Crystal & Space group & System & expt. & Method & Remark & Result \\
\hline
ramsdellite titanium dioxide & - & - & a = 9.459, b = 2.958, c = 4.902 Å (diffraction, on the paper's own axes) & HSE06 & - & lattice parameter a 9.428 Å; lattice parameter b 2.954 Å; unit-cell parameter c 4.893 Å \\
Ti3InN & C2/m & - & Ti3InN (cubic, Pm-3m): density 6.15 g/cm³ (X-ray density) & r2SCAN & - & lattice parameter a 9.873 Å; lattice parameter b 4.148 Å; unit-cell parameter c 8.098 Å; crystallographic density D$_x$ 6.029 g/cm3; mean distance to the closest neighbouring atom 2.229 Å; angle β between the conventional lattice vectors a and c 115.2 deg \\
Cl5 Cs2 Ir1 O1 & Cmcm & Se$_\text{O}$, 1 in 4 & - & r2SCAN & doubtful & lattice parameter a 7.192 Å; lattice parameter b 17.06 Å; unit-cell parameter c 8.577 Å; average distance from the dopant site to its nearest neighbor 2.272 Å; change in average atomic volume 1.481 % \\
Ga8Te3Se4S & P1 & Bi substituting for Te (site 1 of 3), 1 in 6 & - & rVV10 & - & lattice parameter a 3.906 Å; lattice parameter b 6.904 Å; unit-cell parameter c 16.82 Å; mean dopant–neighbour distance over the 3 closest atoms 2.774 Å; change in average atomic volume -0.063 % \\
Ga1 Ni1 Rh2 Sc4 & R$\bar{3}$m & - & - & r2SCAN & - & lattice parameter a 4.568 Å; unit-cell parameter c 22.49 Å \\
Ni4 Zn1 & I4/m & - & - & r2SCAN & - & lattice parameter a 5.565 Å; unit-cell parameter c 3.523 Å; crystallographic density D$_x$ 9.137 g/cm3; mean distance to the closest neighbouring atom 2.457 Å; closest atom–atom distance 2.450 Å \\
Ir7 Zn1 & Fm$\bar{3}$m & - & - & r2SCAN & - & lattice parameter a 7.672 Å \\
Ca2MgO3 & P-3m1 & Cu substituting for Mg, 1 in 4 & - & r2SCAN & - & lattice parameter a 3.263 Å; unit-cell parameter c 7.953 Å; mean dopant–neighbour distance over the 6 closest atoms 2.240 Å; change in average atomic volume -0.210 % \\
D022 VAl3 & I4/mmm & Ag substituting for Al (site 1 of 2), 1 in 27 & - & r2SCAN & - & lattice parameter a 3.757 Å; unit-cell parameter c 8.247 Å; mean dopant–neighbour distance over the 12 closest atoms 2.763 Å; change in average atomic volume 0.759 % \\
Mo1 Nb2 Se8 W1 & P3m1 & substitutional vanadium impurity at the Nb site (site 1 of 2), 1 in 8 & - & r2SCAN+rVV10 & - & lattice parameter a 3.376 Å; unit-cell parameter c 26.10 Å; mean dopant–neighbour distance over the 6 closest atoms 2.534 Å; change in average atomic volume -0.017 % \\
C8 Mg15 Pd1 & F$\bar{4}$3m & - & - & r2SCAN & - & lattice parameter a 10.84 Å \\
Cu1 Si3 Y1 & P2/m & - & - & r2SCAN & - & lattice parameter a 4.078 Å; lattice parameter b 3.978 Å; unit-cell parameter c 10.64 Å; crystallographic density D$_x$ 4.637 g/cm3; mean distance to the closest neighbouring atom 2.442 Å; angle β between the conventional lattice vectors a and c 100.7 deg \\
Pd7 Sn1 & Fm$\bar{3}$m & - & - & r2SCAN & - & lattice parameter a 7.919 Å \\
YRu2Ge2 & I4/mmm & - & a = 4.225, c = 9.837 Å (diffraction) & r2SCAN & - & lattice parameter a 4.243 Å; unit-cell parameter c 9.798 Å \\
K2 Mg2 O7 Si2 & P$\bar{3}$1m & - & - & HSE06 & - & lattice parameter a 5.091 Å; unit-cell parameter c 6.588 Å; crystallographic density D$_x$ 3.312 g/cm3; mean distance to the closest neighbouring atom 1.881 Å; closest atom–atom distance 1.627 Å \\
Sc3Fe8Ga & Cm & Os substituting for Fe (site 1 of 4), 1 in 24 & - & r2SCAN & - & lattice parameter a 8.554 Å; lattice parameter b 4.939 Å; unit-cell parameter c 8.602 Å; mean dopant–neighbour distance over the 6 closest atoms 2.509 Å; change in average atomic volume 0.537 % \\